Simulation summary

compound	symmetry	case	functional	remark	result	experiment
HgSnAsSb	R3m	-	PET-OMat-S (machine-learned potential)	-	G_H 12.89 GPa; polycrystalline Young's modulus (Hill) 34.56 GPa; C11 70.66 GPa; C12 34.25 GPa; C13 17.37 GPa; C33 54.09 GPa	-
Cu3Au-type TiPt3	-	-	SevenNet-0 (machine-learned potential)	-	V/N 15.4 Å³/atom	volume 14.80 Å³/atom (diffraction)
TiRu7	Fmm2	-	DFT (r2SCAN)	-	density of states N(E) averaged over approximately E_F ± 0.2 eV 0.877 states/eV per atom	-
ordered Ba0.5Sr0.5MoO4	Pm	-	mBEEF	-	formation enthalpy -2.79 eV atom⁻¹	-
Sc2InGaO6	P-3m1	-1% uniaxial strain along [0001]	DFT (r2SCAN)	-	softest optical mode frequency at q = 0 (negative if unstable) 80.90 1/cm	-
HgZn2S3	R3m	-	DFT (PBEsol)	-	reciprocal of the direction-averaged inverse hole effective mass 0.299 m_0; G_H 25.39 GPa; polycrystalline Young's modulus (Hill) 68.02 GPa; C11 100.8 GPa; C12 52.38 GPa	-
TiCr5	C2/m	-0.8% biaxial strain in the (010) plane	DFT (PBEsol)	-	softest optical mode frequency at q = 0 (negative if unstable) 221.9 1/cm	-
SrCaPtCu	F-43m	-	DFT (PBEsol)	-	Θ_D (elastic) 210.1 K	-
Co2NiGe2	R3m	-	MS-PBEl	-	density of states N(E) averaged over approximately E_F ± 0.2 eV 0.513 states/eV per atom	-
NbWMo4	Cmmm	-	DFT (PBEsol)	without LO-TO splitting	maximum zone-center phonon frequency (no LO-TO splitting) 272 1/cm	-
Sr2CdSb2	Cmc2_1	ε = +1% along [001], all other strain components zero	PET-MAD-S 1.6 (machine-learned potential)	-	strain energy 0.335 meV atom⁻¹; uniaxial normal stress (compression negative) 0.323 GPa	-
BaGeTeO6	P-6c2	-	DFT (PBEsol)	-	softest optical mode frequency at q = 0 (negative if unstable) 55.02 1/cm; direction-averaged optical dielectric constant 3.551; zero-frequency electronic refractive index (directional average) 1.884; birefringence (n_e − n_o) -0.132	-
Pd5SnP	P4/mmm	-	HSEsol	-	calculated energy band gap 0.00 eV	-
ordered LuAl0.5Ga0.5N2	C2/m	constrained to the Sc2AlGaN4 lattice	DD-RSH-CAM	-	calculated energy band gap 2.27 eV	-
HgPbTeSe	Pmm2	-	PET-OMat-S (machine-learned potential)	-	V/N 38.9 Å³/atom	-
CsCl-type TiRh	-	-	DFT (PBEsol)	-	density of states N(E) averaged over approximately E_F ± 0.2 eV 1.406 states/eV per atom; mean Fermi speed 3.499 10⁵ m/s	-
LuFCl2	C2/c	pressurized to 12 GPa	PET-OMat-S (machine-learned potential)	-	V/N 17.0 Å³/atom	-
SnGe6S3Te4	Cm	-	DFT (PBEsol)	doubtful: the gap is so narrow that the bands may be crossed or inverted	calculated smallest direct gap 0.278 eV	-
ordered RaSr0.5Ca0.5Br4	C2/m	-	DFT (PBEsol)	-	static dielectric constant ε_0 13.0	-
Si7C	I-42m	at 7.5 GPa	hybrid DFT (HSE06)	-	calculated smallest direct gap 0.905 eV	-
ordered Ga0.4Al0.6P	R3m	-	DFT (r2SCAN)	-	softest optical mode frequency at q = 0 (negative if unstable) 68.70 1/cm; average lattice thermal conductivity at 300 K 48.72 W/mK; phonon thermal conductivity perpendicular to the c-axis at 300 K 58.67 W/mK; average lattice thermal conductivity of the isotopically pure crystal at 300 K 49.93 W/mK	-
Cs3TeO4H	P-43m	-	MACE-MPA-0 (machine-learned potential)	-	G_H 8.56 GPa; polycrystalline Young's modulus (Hill) 22.13 GPa; C11 29.27 GPa; C12 12.07 GPa; C44 8.53 GPa; Hill-averaged Poisson ratio 0.293	-
BaSrTlTaO6	F-43m	-	r2SCAN+D3(BJ)-ATM	-	formation enthalpy -2.67 eV atom⁻¹	-
In2B2AsBi3	C2	-	SevenNet-0 (machine-learned potential)	doubtful: it relaxed to a cell whose proportions differ from the given one's by over 8%	formation enthalpy 0.39 eV atom⁻¹	-